Relaxed structures from a DFT study of Cr on Al's site in Y3Al5O12 (Ia-3d)

They can include metastable forms and reference structures, such as a clean host or a free molecule. Learned potentials proposed many of the starting structures, and made any amorphous part.

A periodic cell (Al19CrO48Y12, charge -2, atomic moments summing to 4 μB), relaxed in r2SCAN with forces of up to 0.16 eV/Å left:
80
Lattice="6.0052 6.0052 -6.0052 6.0052 6.0052 6.0052 6.0052 -6.0052 -6.0052" pbc="T T T"
O 11.64 0.59 -10.231
Al 10.51 0 -9.009
O 13.191 2.423 -8.643
O 9.38 1.223 -8.417
Al 11.987 2.995 -7.52
O 8.416 3.368 -7.216
O 7.827 -0.366 -6.588
O 12.668 4.2 -6.46
O 6.597 -4.213 -6.373
O 11.389 1.804 -6.367
Al 9.031 -1.488 -6.014
Al 6.04 0.027 -5.981
Al 12.014 0.008 -6.002
Y 9.001 1.503 -6.013
Al 9.018 4.501 -5.991
Y 15.009 4.502 -5.999
Al 6.009 5.996 -6.01
Al 12.046 5.978 -6.031
O 6.663 1.805 -5.552
O 10.239 -0.358 -5.4
O 7.775 5.612 -5.435
O 13.832 6.372 -5.425
O 8.351 -2.547 -4.807
O 14.421 2.637 -4.796
O 9.592 3.361 -4.771
Y 6.012 -3.008 -4.512
Al 5.982 3.01 -4.492
Y 12.007 3.052 -4.501
O 11.829 5.251 -4.358
O 6.365 -0.598 -4.205
O 12.382 0.594 -4.216
O 9.19 7.361 -3.754
O 8.648 1.201 -3.603
O 15.385 4.782 -3.595
O 4.775 2.396 -3.362
O 7.187 3.583 -3.37
O 13.244 8.436 -3.397
Al 8.972 -2.976 -3.029
Y 4.487 0 -3.004
Al 7.507 0 -3.004
Y 10.524 0 -3.003
Al 3 2.999 -2.994
Al 8.973 2.976 -2.977
Y 7.586 6.005 -3.004
Cr 10.512 6.004 -3.006
Y 13.434 6.005 -3.003
O 4.776 -2.396 -2.646
O 10.787 2.386 -2.617
O 13.245 3.574 -2.609
O 8.648 -1.2 -2.404
O 2.633 1.213 -2.409
O 9.191 4.65 -2.252
O 6.365 0.598 -1.802
O 5.635 5.415 -1.78
O 11.827 6.759 -1.649
Y 6.012 3.009 -1.499
Al 12.001 3.018 -1.5
Y 12.006 8.958 -1.504
O 8.351 2.547 -1.2
O 3.625 3.365 -1.2
O 9.591 8.649 -1.236
O 4.228 -0.387 -0.618
O 10.239 0.357 -0.607
O 7.776 6.399 -0.573
O 11.425 4.239 -0.362
Y 9.016 4.505 -0.053
Al 9.032 1.489 0.007
Al 9.018 7.51 -0.016
Y 3.009 1.5 0.052
O 5.421 1.767 0.359
O 6.597 4.212 0.365
O 11.389 10.207 0.361
O 10.233 6.393 0.615
O 9.63 2.64 1.199
Al 5.996 2.987 1.498
O 8.638 4.792 2.407
O 4.782 3.619 2.616
Al 9.005 3.006 2.992
Al 7.508 6.005 3.002
O 6.376 5.411 4.214

A periodic cell (Al19CrO48Y12, atomic moments summing to 2.6 μB), relaxed in r2SCAN with forces of up to 0.14 eV/Å left:
80
Lattice="6.0052 6.0052 -6.0052 6.0052 6.0052 6.0052 6.0052 -6.0052 -6.0052" pbc="T T T"
O 11.634 0.612 -10.235
Al 10.514 0.008 -9.013
O 13.205 2.426 -8.641
O 9.396 1.231 -8.409
Al 11.998 3.018 -7.505
O 8.415 3.379 -7.222
O 7.821 -0.365 -6.595
O 6.609 -4.208 -6.38
O 11.402 1.801 -6.371
O 12.629 4.225 -6.385
Al 9.03 -1.499 -6.002
Al 6.035 0.005 -5.995
Al 12.012 0.01 -6.004
Y 9.019 1.508 -6.007
Al 9.013 4.513 -6.005
Y 15.027 4.511 -6.014
O 6.623 1.795 -5.635
O 10.236 -0.361 -5.393
O 7.784 5.635 -5.422
O 13.827 6.386 -5.425
O 8.4 -2.62 -4.795
O 14.42 2.641 -4.798
O 9.614 3.391 -4.781
Y 6.002 -2.991 -4.514
Al 5.993 3.002 -4.514
Y 12.029 3.009 -4.504
O 6.378 -0.598 -4.218
O 12.383 0.618 -4.215
O 11.773 5.377 -4.226
O 8.645 1.218 -3.614
O 15.401 4.79 -3.612
O 9.254 7.231 -3.643
O 4.788 2.393 -3.376
O 7.201 3.594 -3.379
O 13.245 8.427 -3.386
Al 3.011 -2.99 -3.011
Al 8.987 -2.98 -3.005
Y 4.505 0.007 -3.009
Al 7.512 0.008 -3.008
Y 10.515 0.007 -3.007
Al 3.012 3.005 -3.004
Al 8.988 2.995 -3.01
Y 7.476 6.013 -3.007
Cr 10.513 6.012 -3.008
Y 13.553 6.013 -3.007
O 4.788 -2.378 -2.639
O 10.791 2.427 -2.639
O 13.246 3.599 -2.629
O 8.644 -1.203 -2.401
O 2.641 1.216 -2.397
O 9.253 4.795 -2.371
O 6.378 0.613 -1.797
O 5.628 5.41 -1.784
O 11.772 6.649 -1.79
Y 6.003 3.007 -1.504
Al 12.016 3.015 -1.508
Y 12.027 9.017 -1.508
O 8.4 2.634 -1.22
O 3.622 3.372 -1.214
O 9.613 8.633 -1.235
O 4.233 -0.362 -0.589
O 10.236 0.376 -0.622
O 7.782 6.391 -0.593
O 11.414 4.241 -0.388
Al 6.036 0.01 -0.021
Al 12.013 0.005 -0.01
Y 2.996 1.506 -0.007
Al 9.031 1.514 -0.013
Y 9.002 4.514 -0.003
Al 9.013 7.512 -0.01
O 5.409 1.78 0.377
O 6.609 4.223 0.365
O 11.403 10.224 0.357
O 10.237 6.382 0.579
O 9.626 2.648 1.205
Al 6.01 3.005 1.498
O 8.645 4.804 2.388
O 4.786 3.593 2.629
Al 7.512 6.013 2.998
O 6.378 5.402 4.206

A periodic cell (Al19CrO48Y12, charge +2, atomic moments summing to 0.9 μB), relaxed in r2SCAN with forces of up to 0.15 eV/Å left:
80
Lattice="6.0052 6.0052 -6.0052 6.0052 6.0052 6.0052 6.0052 -6.0052 -6.0052" pbc="T T T"
O 11.647 0.622 -10.208
Al 10.51 0 -9.009
Al 9.012 2.994 -8.99
O 13.257 2.398 -8.636
O 9.372 1.2 -8.387
Al 12.019 3.007 -7.505
O 8.406 3.384 -7.214
O 7.761 -0.374 -6.611
O 6.608 -4.21 -6.388
O 11.424 1.763 -6.399
O 12.582 4.231 -6.341
Al 6.002 -5.987 -5.997
Al 9.001 -1.504 -6.002
Y 9.013 1.501 -6.021
Al 9.015 4.511 -5.995
Y 15.017 4.505 -5.991
Al 6.017 -0.038 -5.919
O 6.577 1.774 -5.671
O 10.219 -0.371 -5.411
O 7.812 5.661 -5.373
O 13.767 6.379 -5.401
O 8.439 -2.668 -4.778
O 14.411 2.621 -4.798
O 9.629 3.373 -4.786
Y 6.001 -3.018 -4.502
Y 12.041 2.904 -4.518
Al 6.014 2.998 -4.507
O 6.382 -0.635 -4.196
O 12.384 0.594 -4.227
O 11.58 5.425 -4.193
O 8.633 1.192 -3.639
O 15.378 4.805 -3.625
O 9.438 7.194 -3.583
O 4.795 2.407 -3.375
O 7.252 3.607 -3.377
O 13.207 8.374 -3.347
Al 8.998 -2.915 -2.966
Y 4.502 0 -3.003
Al 7.507 0 -3.003
Y 10.512 0 -3.004
Al 8.998 2.916 -3.041
Al 15.017 3.011 -3.022
Y 7.448 6.006 -3.004
Cr 10.51 6.005 -3.004
Y 13.571 6.005 -3.004
O 13.207 3.637 -2.66
O 4.794 -2.407 -2.632
O 10.792 2.399 -2.647
O 8.633 -1.192 -2.369
O 2.629 1.223 -2.41
O 9.438 4.816 -2.423
O 6.382 0.635 -1.811
O 5.642 5.383 -1.804
O 11.58 6.585 -1.814
Y 6.001 3.018 -1.503
Al 12.004 3.014 -1.51
Y 12.041 9.106 -1.49
O 8.438 2.668 -1.23
O 3.59 3.395 -1.241
O 9.628 8.637 -1.221
O 4.223 -0.358 -0.605
O 10.219 0.371 -0.596
O 7.812 6.349 -0.635
O 11.39 4.223 -0.371
Al 6.017 0.037 -0.088
Y 2.973 1.514 -0.099
Al 9.001 1.504 -0.005
Al 6.002 5.987 -0.01
Al 9.015 7.499 -0.013
Y 8.978 4.492 0.097
O 5.385 1.782 0.369
O 6.608 4.21 0.381
O 11.424 10.247 0.391
O 10.228 6.363 0.603
O 9.595 2.611 1.238
Al 5.999 2.991 1.508
O 8.635 4.782 2.409
O 4.787 3.607 2.645
Al 7.506 6.005 3.002
O 6.378 5.412 4.225

A periodic cell (Al39CrO96Y24, charge +3), relaxed in r2SCAN:
160
Lattice="0 0 -12.0104 0 12.0104 0 12.0104 0 0" pbc="T T T"
Y 3.102 1.538 -12.003
Al 8.978 1.531 -11.979
Al 2.994 4.516 -12.009
Y 8.991 4.519 -12.009
O 5.402 1.789 -11.642
O 6.622 4.217 -11.645
O 0.589 7.807 -11.648
O 11.476 10.29 -11.63
O 1.72 11.629 -11.476
O 7.806 0.363 -11.422
O 4.213 5.633 -11.4
O 10.231 6.364 -11.413
O 9.661 2.617 -10.786
O 2.361 3.357 -10.817
O 8.398 8.636 -10.809
O 3.597 9.39 -10.799
Al 6.014 3.011 -10.507
Y 0.007 3.103 -10.473
Al 0.031 8.978 -10.479
Y 6.002 8.99 -10.499
O 11.629 0.534 -10.291
O 0.368 5.402 -10.222
O 6.374 6.609 -10.226
O 5.647 11.412 -10.231
O 9.394 10.786 -9.661
O 3.356 1.194 -9.649
O 8.644 4.782 -9.619
O 2.623 7.234 -9.618
O 7.234 2.393 -9.388
O 4.779 3.59 -9.387
O 10.799 8.414 -9.39
O 1.225 9.661 -9.395
Al 4.515 0.002 -9.017
Al 3.001 3.002 -9.009
Al 9.007 3.008 -8.997
Al 1.503 6.014 -9.001
Y 4.506 6.004 -9.002
Al 7.505 5.998 -9.01
Y 10.499 6.008 -8.99
Al 3.013 9.008 -9.003
Al 9.002 8.997 -9.008
Y 7.492 12.008 -8.992
Al 10.479 11.979 -8.978
Y 1.538 0.007 -8.908
O 1.193 2.362 -8.654
O 10.809 3.612 -8.637
O 4.791 8.414 -8.641
O 7.229 9.619 -8.645
O 9.389 1.212 -8.414
O 2.623 4.78 -8.421
O 8.641 7.219 -8.413
O 3.374 10.809 -8.399
O 5.633 0.61 -7.797
O 6.374 5.392 -7.795
O 0.365 6.622 -7.795
O 11.648 11.421 -7.807
Al 0.002 2.994 -7.495
Y 6.003 3.009 -7.504
Y 0.002 8.992 -7.492
Al 6.013 9.01 -7.506
O 3.589 2.623 -7.232
O 8.413 3.369 -7.22
O 2.391 8.644 -7.23
O 9.618 9.388 -7.235
O 1.788 0.369 -6.608
O 10.225 5.636 -6.609
O 4.215 6.375 -6.619
O 7.794 11.645 -6.622
O 11.412 1.779 -6.364
O 0.61 4.214 -6.378
O 6.619 7.795 -6.375
O 5.401 10.225 -6.375
Al 0 0 -6.005
Al 6.005 0 -6.006
Al 3.01 1.503 -5.997
Y 8.99 1.512 -6.008
Y 3.008 4.507 -6.007
Al 9.01 4.505 -5.998
Al 0 6.005 -6.005
Al 6.005 6.005 -6.005
Al 3 7.505 -6.013
Y 9.002 7.504 -6.004
Y 3.02 10.499 -6.003
Al 9 10.507 -6.014
O 6.608 1.785 -5.636
O 5.391 4.216 -5.636
O 11.399 7.797 -5.633
O 0.598 10.231 -5.647
O 4.216 0.365 -5.389
O 7.794 5.636 -5.392
O 1.785 6.375 -5.402
O 10.222 11.642 -5.402
O 2.392 2.623 -4.777
O 9.619 3.366 -4.782
O 3.597 8.641 -4.791
O 8.42 9.388 -4.78
Al 5.997 3.001 -4.506
Y 12.008 3.019 -4.519
Y 6.006 9.002 -4.507
Al 12.008 9.017 -4.516
O 0.362 0.589 -4.204
O 11.645 5.388 -4.217
O 5.636 6.619 -4.216
O 6.377 11.4 -4.214
O 8.636 1.201 -3.612
O 3.369 4.791 -3.598
O 9.387 7.231 -3.591
O 2.621 10.799 -3.597
O 4.781 2.392 -3.366
O 7.219 3.597 -3.37
O 1.201 8.398 -3.374
O 10.816 9.648 -3.357
Y 10.472 12.003 -3.102
Al 1.531 0.032 -3.033
Y 4.518 0.003 -3.019
Al 3.008 3.014 -3.003
Al 8.997 3.003 -3.008
Y 1.511 6.002 -3.021
Al 4.505 6.013 -3.001
Y 7.503 6.006 -3.009
Al 10.507 5.997 -3.011
Al 3.002 9.002 -3.014
Al 9.008 9.009 -3.002
Al 7.495 12.009 -2.994
O 10.785 2.35 -2.616
O 1.211 3.597 -2.621
O 7.231 8.421 -2.624
O 4.776 9.618 -2.623
O 9.387 4.776 -2.393
O 3.365 7.229 -2.392
O 8.653 10.817 -2.362
O 2.616 1.225 -2.35
O 6.363 0.599 -1.78
O 5.636 5.402 -1.786
O 11.642 6.608 -1.789
O 0.381 11.476 -1.721
Y 6.008 3.02 -1.512
Al 11.979 3.033 -1.532
Y 12.003 8.908 -1.539
Al 5.996 9 -1.504
O 8.413 2.621 -1.212
O 3.612 3.374 -1.202
O 9.648 8.653 -1.194
O 2.349 9.394 -1.225
O 1.779 5.647 -0.599
O 7.796 6.377 -0.611
O 4.204 11.648 -0.589
O 10.29 0.381 -0.535
O 0.534 1.72 -0.382
O 11.421 4.204 -0.363
O 5.388 7.794 -0.366
O 6.608 10.222 -0.369
Cr 0 0 0
Al 6.005 0 0
Al 0 6.005 0
Al 6.005 6.005 0
Y 3.019 7.492 -0.003
Al 9.016 7.495 -0.002
Al 3.033 10.479 -0.032
Y 8.908 10.472 -0.008

A periodic cell (Al39CrO96Y24, charge +1, atomic moments summing to 1.8 μB), relaxed in r2SCAN:
160
Lattice="0 0 -12.0104 0 12.0104 0 12.0104 0 0" pbc="T T T"
Al 8.992 1.517 -11.995
Al 3.004 4.511 -12.009
Y 9.003 4.51 -12.009
O 5.404 1.788 -11.641
O 6.614 4.217 -11.642
O 0.606 7.787 -11.64
O 11.395 10.199 -11.646
O 7.799 0.365 -11.411
O 4.218 5.637 -11.402
O 10.225 6.373 -11.405
O 1.778 11.636 -11.422
O 9.633 2.628 -10.791
O 2.396 3.375 -10.795
O 8.401 8.634 -10.799
O 3.605 9.38 -10.797
Al 6.011 3.005 -10.507
Y 0.012 3.055 -10.499
Al 0.009 8.987 -10.499
Y 6.005 8.999 -10.506
O 11.635 0.587 -10.237
O 0.37 5.4 -10.22
O 6.375 6.609 -10.222
O 5.641 11.407 -10.226
O 3.367 1.209 -9.624
O 8.643 4.787 -9.614
O 2.631 7.224 -9.613
O 9.376 10.789 -9.625
O 7.228 2.394 -9.38
O 4.791 3.603 -9.378
O 10.796 8.4 -9.377
O 1.216 9.628 -9.384
Y 1.518 0.004 -8.962
Al 4.509 0.002 -9.011
Al 3.007 3.004 -9.006
Al 9.011 3.004 -9.005
Al 1.504 6.008 -9.003
Y 4.506 6.005 -9.003
Al 7.507 6.001 -9.008
Y 10.507 6.006 -8.998
Al 3.004 9.007 -9.006
Al 9.004 9.002 -9.006
Y 7.501 12.008 -9.001
Al 10.493 11.989 -8.992
O 1.211 2.385 -8.643
O 10.802 3.608 -8.636
O 4.789 8.407 -8.639
O 7.221 9.611 -8.64
O 9.384 1.211 -8.406
O 2.632 4.787 -8.404
O 8.64 7.218 -8.404
O 3.371 10.801 -8.404
O 5.635 0.606 -7.793
O 6.376 5.397 -7.793
O 0.369 6.613 -7.792
O 11.645 11.41 -7.797
Al 0.002 2.998 -7.502
Y 6.007 3.006 -7.505
Y 0.002 8.998 -7.502
Al 6.007 9.007 -7.506
O 3.605 2.629 -7.223
O 8.409 3.369 -7.22
O 2.396 8.643 -7.223
O 9.615 9.38 -7.224
O 1.789 0.369 -6.61
O 10.224 5.636 -6.608
O 4.217 6.376 -6.611
O 7.793 11.642 -6.614
O 11.408 1.783 -6.37
O 0.607 4.216 -6.376
O 6.612 7.793 -6.374
O 5.4 10.223 -6.374
Al 0 0 -6.005
Al 6.005 -0.001 -6.005
Al 3.008 1.502 -6.002
Y 9 1.504 -6.007
Y 3.007 4.505 -6.006
Al 9.01 4.503 -6.002
Al 0 6.005 -6.005
Al 6.005 6.005 -6.005
Al 3.001 7.507 -6.008
Y 9.004 7.505 -6.004
Y 3.011 10.506 -6.003
Al 9.003 10.507 -6.008
O 6.611 1.786 -5.636
O 5.399 4.216 -5.635
O 11.404 7.794 -5.634
O 0.603 10.227 -5.64
O 4.218 0.367 -5.396
O 7.794 5.633 -5.398
O 1.787 6.374 -5.402
O 10.222 11.641 -5.4
O 2.396 2.63 -4.786
O 9.616 3.367 -4.787
O 3.602 8.641 -4.79
O 8.406 9.38 -4.787
Y -0.001 3.012 -4.508
Al 6.005 3.002 -4.504
Y 6.004 9.003 -4.504
Al 12.009 9.012 -4.508
O 0.367 0.6 -4.213
O 11.642 5.396 -4.218
O 5.635 6.612 -4.217
O 6.376 11.404 -4.216
O 8.64 1.208 -3.606
O 3.371 4.792 -3.606
O 9.379 7.223 -3.606
O 2.627 10.798 -3.604
O 4.79 2.398 -3.37
O 7.222 3.603 -3.37
O 1.209 8.402 -3.373
O 10.8 9.625 -3.367
Al 1.518 0.021 -3.018
Y 4.51 0.002 -3.009
Al 3.007 3.009 -3.004
Al 9.007 3.003 -3.003
Y 1.504 6.004 -3.012
Al 4.504 6.009 -3.001
Y 7.505 6.004 -3.007
Al 10.507 6.002 -3.007
Al 3 9.006 -3.005
Al 9.004 9.006 -3.004
Al 7.502 12.008 -2.998
Y 10.493 12.006 -3.048
O 10.795 2.382 -2.626
O 1.214 3.609 -2.633
O 7.22 8.407 -2.632
O 4.783 9.616 -2.629
O 2.635 1.221 -2.385
O 9.38 4.786 -2.397
O 3.368 7.223 -2.396
O 8.644 10.801 -2.385
O 6.37 0.603 -1.784
O 5.636 5.401 -1.787
O 11.64 6.61 -1.79
O 0.376 11.423 -1.773
Y 6.006 3.011 -1.504
Al 12.002 3.023 -1.511
Al 6 9.005 -1.502
Y 11.998 8.955 -1.512
O 8.406 2.63 -1.213
O 3.61 3.376 -1.211
O 9.615 8.635 -1.215
O 2.378 9.382 -1.219
O 10.233 0.374 -0.588
O 1.786 5.637 -0.605
O 7.793 6.373 -0.607
O 4.211 11.645 -0.599
O 0.616 1.811 -0.364
O 11.405 4.224 -0.37
O 5.396 7.793 -0.368
O 6.607 10.222 -0.369
Cr 0 0 0.001
Al 6.005 0 0
Y 3.039 1.522 0.001
Al 0 6.005 0
Al 6.005 6.005 0
Y 3.008 7.5 -0.001
Al 9.007 7.5 -0.001
Al 3.018 10.492 -0.014
Y 8.972 10.488 -0.001

A periodic cell (Al39CrO96Y24, atomic moments summing to 2.7 μB), relaxed in r2SCAN:
160
Lattice="0 0 -12.0104 0 12.0104 0 12.0104 0 0" pbc="T T T"
Y 3.015 1.503 -12.004
Y 9.009 4.508 -12.008
O 5.401 1.789 -11.64
O 6.61 4.219 -11.64
O 0.614 7.782 -11.641
O 11.362 10.168 -11.636
O 7.783 0.37 -11.397
O 4.218 5.636 -11.407
O 10.223 6.381 -11.403
O 1.842 11.635 -11.363
O 9.608 2.632 -10.797
O 2.407 3.375 -10.788
O 8.403 8.639 -10.794
O 3.62 9.365 -10.796
Y 0.007 3.014 -10.507
Al 6.005 3.006 -10.507
Al 0.001 8.982 -10.501
Y 6.007 9.004 -10.509
O 11.636 0.648 -10.168
O 0.37 5.401 -10.221
O 6.375 6.61 -10.222
O 5.63 11.403 -10.223
O 3.376 1.222 -9.604
O 8.639 4.79 -9.612
O 2.634 7.218 -9.612
O 9.378 10.797 -9.608
O 7.219 2.397 -9.377
O 4.794 3.613 -9.373
O 10.796 8.391 -9.365
O 1.214 9.607 -9.379
Y 1.503 0.006 -8.997
Al 4.502 0 -9.005
Al 10.5 -0.001 -8.982
Al 3.008 3.007 -9.003
Al 9.006 3.001 -9.006
Al 1.503 6.004 -9.005
Y 4.505 6.006 -9.005
Al 7.506 6.004 -9.007
Y 10.509 6.004 -9.004
Al 3.004 9.006 -9.009
Al 9.009 9.006 -9.006
Y 7.502 12.007 -9.009
O 1.223 2.407 -8.635
O 10.794 3.608 -8.64
O 4.792 8.401 -8.636
O 7.221 9.611 -8.639
O 9.365 1.215 -8.391
O 2.637 4.793 -8.397
O 8.637 7.218 -8.401
O 3.37 10.794 -8.403
O 5.637 0.603 -7.793
O 6.374 5.401 -7.792
O 0.37 6.61 -7.791
O 11.641 11.396 -7.783
Al 0.001 3.005 -7.509
Y 6.007 3.005 -7.506
Y 0.003 9.009 -7.502
Al 6.007 9.007 -7.506
O 3.614 2.637 -7.217
O 8.401 3.374 -7.219
O 2.399 8.638 -7.221
O 9.613 9.377 -7.219
O 1.79 0.37 -6.61
O 10.223 5.636 -6.61
O 4.219 6.374 -6.61
O 7.792 11.64 -6.61
O 11.403 1.787 -6.382
O 0.604 4.218 -6.374
O 6.61 7.792 -6.374
O 5.401 10.222 -6.374
Al 0 0 -6.005
Al 6.005 0 -6.005
Al 3.006 1.503 -6.007
Y 9.004 1.502 -6.003
Y 3.005 4.504 -6.005
Al 9.008 4.505 -6.004
Al 0 6.005 -6.005
Al 6.005 6.005 -6.005
Al 3.003 7.505 -6.006
Y 9.006 7.506 -6.006
Y 3.007 10.508 -6.007
Al 9.005 10.507 -6.004
O 6.61 1.788 -5.636
O 5.401 4.218 -5.636
O 11.407 7.792 -5.636
O 0.607 10.223 -5.629
O 4.219 0.37 -5.401
O 7.792 5.636 -5.401
O 1.788 6.374 -5.401
O 10.221 11.64 -5.401
O 2.398 2.633 -4.792
O 9.612 3.372 -4.79
O 3.609 8.636 -4.792
O 8.398 9.373 -4.793
Al 6.004 3.003 -4.505
Y 12.008 3.001 -4.508
Al 0 9.005 -4.502
Y 6.005 9.005 -4.505
O 0.37 0.614 -4.228
O 11.641 5.4 -4.219
O 5.637 6.609 -4.218
O 6.373 11.407 -4.218
O 8.641 1.216 -3.608
O 3.374 4.791 -3.61
O 9.374 7.217 -3.613
O 2.646 10.796 -3.619
O 4.79 2.398 -3.372
O 7.219 3.609 -3.374
O 1.217 8.402 -3.371
O 10.788 9.603 -3.376
Al 1.51 0 -3.028
Y 4.508 0.003 -3.001
Al 7.509 0 -3.005
Al 3.002 3.004 -3.004
Al 9.007 3.004 -3.002
Y 1.502 6.006 -3.007
Al 4.505 6.006 -3.004
Y 7.506 6.004 -3.005
Al 10.508 6.006 -3.006
Al 3.005 9.008 -3.004
Al 9.003 9.002 -3.008
Y 10.507 12.004 -3.014
O 10.797 2.403 -2.632
O 1.215 3.619 -2.645
O 7.218 8.397 -2.637
O 4.792 9.613 -2.634
O 2.632 1.213 -2.403
O 9.377 4.791 -2.398
O 3.372 7.22 -2.399
O 8.635 10.788 -2.407
O 6.381 0.607 -1.788
O 5.636 5.4 -1.788
O 11.641 6.609 -1.79
O 0.375 11.362 -1.842
Al 0 3.028 -1.51
Y 6.004 3.007 -1.502
Al 6.006 9.004 -1.503
Y 12.004 8.995 -1.503
O 8.391 2.645 -1.215
O 3.608 3.37 -1.217
O 9.604 8.634 -1.222
O 2.403 9.378 -1.213
O 10.169 0.375 -0.648
O 1.788 5.629 -0.607
O 7.792 6.373 -0.604
O 4.228 11.64 -0.614
O 0.649 1.841 -0.375
O 11.397 4.227 -0.37
O 5.401 7.791 -0.371
O 6.61 10.221 -0.371
Cr 0 0 0
Al 6.005 0 0
Al 8.982 1.51 0.001
Al 3.005 4.501 0
Al 0 6.005 0
Al 6.005 6.005 0
Y 3.002 7.502 -0.003
Al 9.005 7.508 0
Al 3.029 10.5 -0.001
Y 8.996 10.507 -0.007

A periodic cell (Al39CrO96Y24, charge +2, atomic moments summing to 1 μB), relaxed in r2SCAN:
160
Lattice="0 0 -12.0104 0 12.0104 0 12.0104 0 0" pbc="T T T"
Y 3.076 1.53 -12.002
Al 8.988 1.526 -11.984
Al 2.997 4.513 -12.008
Y 8.997 4.513 -12.007
O 5.4 1.789 -11.641
O 6.619 4.217 -11.644
O 0.592 7.803 -11.646
O 11.456 10.261 -11.635
O 1.75 11.635 -11.456
O 7.803 0.365 -11.419
O 4.215 5.636 -11.402
O 10.229 6.367 -11.411
O 9.649 2.625 -10.786
O 2.374 3.364 -10.808
O 8.401 8.637 -10.807
O 3.599 9.386 -10.799
Al 6.011 3.009 -10.507
Y 0.009 3.076 -10.481
Al 0.026 8.988 -10.485
Y 6.003 8.996 -10.503
O 11.636 0.555 -10.26
O 0.369 5.401 -10.222
O 6.375 6.611 -10.224
O 5.644 11.411 -10.229
O 3.363 1.203 -9.636
O 8.643 4.785 -9.616
O 2.626 7.23 -9.617
O 9.386 10.787 -9.648
O 7.23 2.394 -9.386
O 4.784 3.597 -9.384
O 10.799 8.412 -9.386
O 1.225 9.648 -9.386
Al 4.513 0.003 -9.014
Al 3.003 3.004 -9.007
Al 9.009 3.007 -9.001
Al 1.503 6.012 -9.002
Y 4.506 6.006 -9.003
Al 7.506 6.001 -9.009
Y 10.503 6.008 -8.996
Al 3.009 9.009 -9.004
Al 9.004 9.002 -9.009
Y 7.497 12.007 -8.997
Al 10.485 11.984 -8.988
Y 1.53 0.009 -8.934
O 1.202 2.375 -8.647
O 10.807 3.61 -8.637
O 4.79 8.412 -8.641
O 7.226 9.616 -8.643
O 9.386 1.212 -8.411
O 2.627 4.784 -8.413
O 8.642 7.22 -8.411
O 3.373 10.807 -8.401
O 5.636 0.609 -7.795
O 6.374 5.395 -7.794
O 0.366 6.619 -7.794
O 11.646 11.419 -7.803
Al 0.003 2.997 -7.498
Y 6.005 3.007 -7.505
Y 0.003 8.997 -7.497
Al 6.01 9.01 -7.506
O 3.597 2.627 -7.227
O 8.411 3.369 -7.22
O 2.395 8.643 -7.226
O 9.617 9.386 -7.23
O 1.788 0.37 -6.61
O 10.225 5.636 -6.61
O 4.216 6.375 -6.616
O 7.794 11.644 -6.619
O 11.411 1.782 -6.367
O 0.608 4.216 -6.375
O 6.616 7.795 -6.375
O 5.4 10.225 -6.375
Al 0 0 -6.005
Al 6.005 0 -6.005
Al 3.008 1.503 -5.999
Y 8.996 1.508 -6.007
Y 3.007 4.506 -6.005
Al 9.009 4.505 -6
Al 0 6.005 -6.005
Al 6.005 6.006 -6.005
Al 3.001 7.506 -6.01
Y 9.004 7.505 -6.005
Y 3.014 10.503 -6.003
Al 9.002 10.508 -6.011
O 6.61 1.786 -5.636
O 5.394 4.217 -5.636
O 11.402 7.795 -5.635
O 0.6 10.229 -5.644
O 4.217 0.367 -5.391
O 7.794 5.636 -5.395
O 1.786 6.375 -5.401
O 10.222 11.641 -5.4
O 2.393 2.626 -4.78
O 9.615 3.368 -4.785
O 3.599 8.642 -4.79
O 8.413 9.384 -4.784
Al 6 3.002 -4.505
Y 12.007 3.014 -4.513
Y 6.005 9.004 -4.506
Al 12.008 9.014 -4.513
O 0.365 0.593 -4.207
O 11.644 5.391 -4.217
O 5.636 6.616 -4.216
O 6.375 11.403 -4.215
O 8.637 1.204 -3.61
O 3.369 4.791 -3.6
O 9.383 7.227 -3.597
O 2.624 10.8 -3.599
O 4.785 2.396 -3.368
O 7.22 3.6 -3.37
O 1.204 8.4 -3.374
O 10.808 9.636 -3.364
Y 10.481 12.002 -3.076
Al 1.525 0.027 -3.023
Y 4.513 0.004 -3.013
Al 3.006 3.01 -3.002
Al 9.001 3.002 -3.006
Y 1.508 6.003 -3.015
Al 4.505 6.01 -3.002
Y 7.505 6.005 -3.007
Al 10.508 5.999 -3.008
Al 3.002 9.004 -3.009
Al 9.007 9.007 -3.004
Al 7.497 12.008 -2.997
O 10.786 2.363 -2.624
O 1.211 3.599 -2.625
O 7.227 8.414 -2.627
O 4.78 9.617 -2.625
O 2.625 1.224 -2.362
O 9.385 4.781 -2.394
O 3.367 7.226 -2.395
O 8.647 10.808 -2.374
O 6.366 0.6 -1.782
O 5.636 5.4 -1.786
O 11.641 6.61 -1.789
O 0.375 11.456 -1.751
Y 6.007 3.015 -1.508
Al 11.984 3.023 -1.526
Y 12.002 8.934 -1.53
Al 5.999 9.002 -1.503
O 8.411 2.625 -1.211
O 3.61 3.374 -1.204
O 9.636 8.647 -1.203
O 2.362 9.386 -1.224
O 10.26 0.376 -0.555
O 1.782 5.644 -0.6
O 7.795 6.375 -0.609
O 4.207 11.646 -0.591
O 0.555 1.75 -0.375
O 11.419 4.208 -0.365
O 5.391 7.794 -0.367
O 6.61 10.222 -0.37
Cr 0 0 0
Al 6.005 0 0
Al 0 6.005 0
Al 6.005 6.005 0
Y 3.013 7.497 -0.003
Al 9.013 7.498 -0.003
Al 3.023 10.485 -0.027
Y 8.934 10.481 -0.009
